Simulation summary

With r²SCAN, we obtain for Hf2TiCrN4 (space group Imma) (Imma order with 46% unlike pairs) a volume per atom of 10.4 Å3/atom.
Calculations on triclinic C8H6N2O2Se4 (space group No. 2) (+0.8% biaxial strain parallel to (100)) with HSE06+D3(BJ) yield a calculated smallest valence-to-conduction band gap at the same k-point of 1.379 eV and a hole effective mass (harmonic mean over directions) of 0.537 m_e.
Calculations on PdPtNi4B2 (space group Amm2) (-0.8% biaxial strain in the (001) plane) with OFR2 yield a N(E) within ~0.2 eV of E_F of 0.649 states/eV per atom.
With r²SCAN, we obtain for tetragonal NbRu5CuAl5 (space group No. 119) a bulk modulus B_0 of 211 GPa.
Calculations on monoclinic W5Co2Ni5 (space group No. 12) with optPBE-vdW (remark: doubtful: it includes the strain energy of another functional's geometry) yield an E_f of 0.08 eV atom⁻¹.
With r2SCAN+D3(BJ), we obtain for triclinic C5H5NS3 (space group No. 2) a volume per atom of 12.8 Å3/atom.
With optPBE-vdW, we obtain for rhombohedral Sb8Te3 (space group No. 166) an E_f of -0.06 eV atom⁻¹.
With LDA, we obtain for trigonal NbMn8Ni3 (space group No. 156) a net magnetic moment μ of 0.00 μB per atom.
Calculations on orthorhombic Ga6AlN3As4 (space group No. 44) with r²SCAN yield a D_calc of 5.421 g/cm3, a mean NN distance of 2.202 Å, a cell length a of 3.685 Å, a cell length b of 3.688 Å, a length of lattice vector c of 35.48 Å and a mean bond length between the N site and its 4 nearest neighbours of 2.073 Å.
Calculations on rhombohedral Al8As3Sb5 (space group No. 160) (at a pressure of 4 GPa) with PBEsol yield a hole effective mass (harmonic mean over directions) of 0.276 m_e.
With MS2, we obtain for trigonal PbMg2SeTe2 (space group No. 156) (remark: doubtful: it includes the strain energy of another functional's geometry) an E_f of -0.73 eV atom⁻¹.
With optB88-vdW, we obtain for NiPbF6 (space group R-3) a volume per atom of 13.4 Å3/atom. In the lab, NiPbF6 (R-3) shows a volume of 13.71 Å³/atom (diffraction).
Calculations on orthorhombic NiPd4In (space group No. 65) with r²SCAN yield an E_f of -0.27 eV atom⁻¹.
Calculations on tetragonal Ta2Ga (space group No. 139) with PBEsol yield a N(E) within ~0.2 eV of E_F of 0.783 states/eV per atom, a ⟨v_F⟩ of 3.231 10⁵ m/s, a Hill-averaged shear modulus G_H of 82.41 GPa, a Hill-averaged Young's modulus of 215.8 GPa, an elastic constant C11 of 256.9 GPa and an elastic constant C12 of 178.0 GPa.
Calculations on rhombohedral As4Te3 (space group No. 166) with HSE12s yield a volume per atom of 26.0 Å3/atom.
Calculations on monoclinic HfTaV2O8 (space group No. 12) with PET-OMat-S (machine-learned potential) (remark: without LO-TO splitting) yield a highest-frequency Γ mode without LO–TO splitting of 749 1/cm.
With r²SCAN, we obtain for NbW2Mo4 (space group C2/m) (-0.8% uniaxial strain along [001]) (remark: doubtful) an elastic strain energy of 1.038 meV atom⁻¹.
Calculations on tetragonal AgCuSO4 (space group No. 82) with r²SCAN yield a volume per atom of 13.3 Å3/atom.
With PET-OMAD-S (machine-learned potential), we obtain for LaPdAl (space group P-6m2) (remark: doubtful: it relaxed to a cell whose proportions differ from the given one's by over 8%) an E_f of -0.72 eV atom⁻¹.
Calculations on monoclinic Pt4CoRhCu8 (space group No. 10) with r²SCAN yield a N(E) within ~0.4 eV of E_F of 0.478 states/eV per atom, a spin polarization near E_F of -21.62 % and a largest local magnetic moment (spin contribution) of 2.067 μ_B.
With OFR2, we obtain for tetragonal lead ferrotantalate (space group No. 123) (-3.6% biaxial strain parallel to (110)) (remark: not the ground state) a N(E) within ~0.2 eV of E_F of 0.300 states/eV per atom, a spin polarization near E_F of -46.23 % and a largest local magnetic moment (spin contribution) of 3.152 μ_B. In experiments on unstrained Pb2FeTaO6 (alloy, R3m), the ordered moment is 3.08 μB (for Fe, 10 K, neutron powder diffraction).
With r2SCAN+D3(BJ), we obtain for 1T-tantalum(IV) sulfide (-2% axial strain in the [11-20] direction) a calculated bandgap energy of 0.00 eV.
With MACE-MPA-0 (machine-learned potential), we obtain for orthorhombic Ru7Ge4 (space group No. 44) an E_f of -0.05 eV atom⁻¹.
With WC, we obtain for cubic Li4HF3 (space group No. 221) an E_f of -2.49 eV atom⁻¹.